In experiments on bulk Mo2C (alpha-Mo2C, orthorhombic, Pbcn), the band gap is 0 eV (a metal, no gap). DFT-PBEsol gives the (010) face of orthorhombic dimolybdenum carbide (9.1 Å film) a theoretical band-gap energy of 0.00 eV.
PBE0@PBE gives MgCd5Te5Se [Cm] a theoretical band-gap energy of 2.21 eV.
As measured, bulk PbSe0.5Te0.5 (alloy, Fm-3m) has a band gap of 0.3 eV (300 K, optical gap). DFT-PBEsol gives the (100) face of monoclinic Pb<sub>2</sub>SeTe [No. 12] (14.5 Å film) a theoretical band-gap energy of 0.50 eV.
DFT-PBEsol gives the (100) face of orthorhombic Ga<sub>2</sub>In<sub>3</sub>As<sub>4</sub>Sb [No. 44] (4.2 Å film) a theoretical band-gap energy of 0.94 eV.
HSE06@PBE predicts that the (100) face of tetragonal In<sub>3</sub>P<sub>2</sub>As [No. 119] (6.4 Å film) has a theoretical band-gap energy of 1.18 eV.
DFT-PBE predicts that the (110) surface of RuNiAl2 [P4/mmm] (4.2 Å film) has a theoretical band-gap energy of 0.00 eV.
When Mg0.5Zn0.5O (alloy) is measured, the band gap is 4.5 eV (film). DFT-PBEsol predicts that the (010) surface of MgZnO2 [Cmmm] (7.8 Å film) has a theoretical band-gap energy of 0.00 eV.
HSE06@PBE gives triclinic Al<sub>7</sub>P<sub>3</sub>Sb<sub>2</sub>As<sub>2</sub> [No. 1] a theoretical band-gap energy of 1.91 eV.
Experiment gives InSn (phase not stated) a band gap of 0 eV (a metal, no gap). DFT-PBE predicts that InSn [P4/mmm] has a theoretical band-gap energy of 0.00 eV.
HSE06@PBE gives cubic In<sub>3</sub>AlN<sub>4</sub> [No. 215] a theoretical band-gap energy of 1.50 eV.
PBE0@PBE gives the (110) face of orthorhombic strontium carbonate (SrCO<sub>3</sub>) [No. 62] (11.2 Å film) a theoretical band-gap energy of 5.91 eV.
hybrid DFT (HSE06) predicts that MgZnSe2 [P63mc] has a theoretical band-gap energy of 2.62 eV.
DFT (LDA) gives a sheet of Sc2Ge2S5 [P-3m1] (1 layer) a theoretical band-gap energy of 0.99 eV.
rVV10 gives monoclinic ZrHfSe<sub>2</sub>Te<sub>2</sub> [No. 10] a theoretical band-gap energy of 0.00 eV.
Experiment gives Ga0.5In0.5As (alloy, F-43m) a band gap of 0.72 eV (polycrystal, 300 K, direct, n = 5e16 to 2.5e18 cm-3, photoconductivity). r2SCAN0 predicts that the (11-20) surface of InGaAs2 [P3m1] (4.1 Å film) has a theoretical band-gap energy of 3.30 eV.
hybrid DFT (HSE06) gives tetragonal PbHfBa<sub>2</sub>O<sub>6</sub> [No. 123] a theoretical band-gap energy of 1.48 eV.
Experimentally, SiO2 (P3121) has a band gap of 9.0 eV (quartz, approximate). DFT-PBEsol predicts that quartz (silica) [No. 152] has a theoretical band-gap energy of 5.74 eV.
revPBE predicts that tetragonal ScGaPN [No. 119] has a theoretical band-gap energy of 0.00 eV.
r2SCAN+D4 predicts that a (11-20) surface slab of GaIn<sub>2</sub>As<sub>3</sub> (about 11 Å thick ({110} on the underlying cubic axes)) has a theoretical band-gap energy of 1.06 eV.
DFT-PBEsol gives KAgGeO3 [C2/c] a theoretical band-gap energy of 0.87 eV.
Experimentally, GaP (P63mc) has a band gap of 2.19 eV (nanostructure, film, 10 K, photoluminescence excitation). HSE06@PBE gives the (11-20) face of wurtzite gallium phosphide [No. 186] (3.9 Å film) a theoretical band-gap energy of 2.74 eV.
hybrid DFT (HSE06) predicts that BeSiP2 [R3m] has a theoretical band-gap energy of 0.87 eV.
rVV10 predicts that orthorhombic NiPd<sub>2</sub>Co [No. 65] has a theoretical band-gap energy of 0.00 eV.
In experiments on Al2O3 (C2/m), the band gap is 7.4 eV (θ). HSE06@PBE gives theta-Al2O3 [C2/m] a theoretical band-gap energy of 6.24 eV.